Simulation summary

At the GGA-PBEsol level, Al$_2$Cu(100) surface (C2/m, no. 12) (4.0 Å film) shows a mean distance to the nearest neighbour of 2.519 Å, a distance between the film's outermost nuclei of 3.542 Å and a shortest distance between two atoms of 2.502 Å.
According to PBE+D3(BJ), a 2D slab of TiSSe (P6$_3$mc, no. 186) (1 layer) (remark: doubtful) has a work function of 5.38 eV.
At the PET-OMat-S (machine-learned potential) level, a V$_{Co}^{0}$ center (next to 8 Co and 4 Ta) in TaWCo$_6$ (P4/mmm, no. 123) (under -3.6% of biaxial strain in the (001) plane, 32-atom cell, from the pure elements) shows a formation energy of 1.23 eV.
At the HSE06@PBE level, the (001) surface of LiMgN (Pnma) (10.0 Å film) shows a calculated band gap of 1.28 eV. When bulk LiMgN (alloy, Fm-3m) is measured, the band gap is 3.3 eV.
According to HSE06@PBE, a V$_{Si}^{0}$ center (site 2 of 2) in ordered Ge$_{0.25}$Si$_{0.75}$O$_2$ (C2, no. 5) (24-atom cell) has a calculated widest gap near the Fermi level of 2.692 eV, a calculated gap between filled and empty levels of 2.102 eV, a net spin moment of the cell of 4 μB and a largest spin moment on one atom of 0.562 μB.
According to HSE06 hybrid DFT, thortveitite-type In$_2$Ge$_2$O$_7$(110) surface (16.0 Å film) has a calculated band gap of 3.13 eV. Measurements on bulk In2Ge2O7 (C2/m) find a band gap of 4.43 eV.
According to GGA-PBE, CaGeSi(11$\bar{2}$0) surface (R3m, no. 160) (11.8 Å film) has a surface energy of 0.87 J/m2.
According to PBE+D3(BJ), a P$_{Te}$ center in ordered HfS$_{0.5}$SeTe$_{0.5}$ (P3m1, no. 156) (1 in 4) (remark: doubtful) has a density of states within about 0.4 eV of the Fermi level of 0.194 states/eV per atom.
At the r²SCAN+D3(BJ) level, a 2D slab of ordered PtS$_{0.25}$Se$_{1.75}$ (Pm, no. 6) (1 layer) (remark: doubtful) shows an ionization energy of 6.08 eV.
According to GGA-PBEsol, a V$_{S}^{0}$ center in Co$_3$Sn$_2$S$_2$ (R$\bar{3}$m, no. 166) (28-atom cell, from the pure elements) has a formation energy of 2.64 eV.
At the SevenNet-l3i5 (machine-learned potential) level, ordered Co$_2$Si$_{0.5}$Ge$_{0.5}$(010) surface (P2$_1$/m, no. 11) (5.6 Å film) shows a surface energy of 2.01 J/m2.
At the PET-OMAD-S (machine-learned potential) level, ZrSiC$_2$ (P6$_3$mc, no. 186) shows a lowest optical phonon at the zone centre (negative if imaginary) of 59.88 cm⁻¹.
At the HSE06@PBE level, a 2D slab of CdI2-type HfS$_2$ (2 layers) shows an electron affinity of 4.82 eV.
At the GGA-PBEsol level, B1 PbTe(001) surface (19.3 Å film) shows an ionization energy of 4.61 eV. Experimentally, PbTe (Fm-3m) has an ionisation energy of 5 eV (sum of gap and electron affinity).
According to GGA-PBEsol, the (11-20) surface of AuGaPAs (R3m) (3.9 Å film) has a work function of 5.21 eV.
According to GGA-PBE, Fe$_2$Co$_3$Ni$_3$ (P$\bar{4}$m2, no. 115) has a lattice constant a of 3.559 Å and a lattice constant c of 6.990 Å.
According to GGA-PBE, TiNbO$_4$(001) surface (P2$_1$/c, no. 14) (10.2 Å film) has a work function of 3.99 eV.
At the SevenNet-0 (machine-learned potential) level, a Li$_{i}^{0}$ center in ordered SrHf$_{0.5}$Zr$_{0.5}$O$_3$ (C2/m, no. 12) (30-atom cell, from the pure elements) shows a formation energy of 1.80 eV.
At the GGA-PBE level, LaY(11$\bar{2}$0) surface (P$\bar{6}$m2, no. 187) (10.7 Å film) shows a density of states within about 0.2 eV of the Fermi level of 1.590 states/eV per atom.
According to GGA-PBEsol, a Ta$_{Hf}$ center (site 2 of 2) in ordered Hf$_{0.75}$Zr$_{0.25}$O$_2$ (Pmm2, no. 25) (1 in 6) has a lattice constant a of 3.559 Å, a lattice constant b of 7.127 Å, a lattice constant c of 5.125 Å, a mean distance from the doped site to its 4 nearest neighbours of 2.009 Å and a change in volume per atom of -0.304 %.
At the GGA-PBE level, the (010) surface of Pd2SiGe (Pmc21) (18.5 Å film) (remark: doubtful: it includes the strain energy of another functional's geometry) shows a surface energy of 1.42 J/m2.
At the DFT-LDA level, CaAg(001) surface (Cmcm, no. 63) (11.7 Å film) shows a density of states within about 0.2 eV of the Fermi level of 0.696 states/eV per atom.
According to DFT-LDA, a neutral Ta-on-Nb antisite in Ag2TaNbO6 (R-3) (40-atom cell, from the pure elements) (remark: doubtful: it includes the strain energy of another functional's geometry) has a formation energy of -0.58 eV.
At the r²SCAN+rVV10 level, a 2D slab of ordered AlSe$_{0.5}$S$_{0.5}$ (P6$_3$mc, no. 186) (2 layers) shows an ionization energy of 6.05 eV.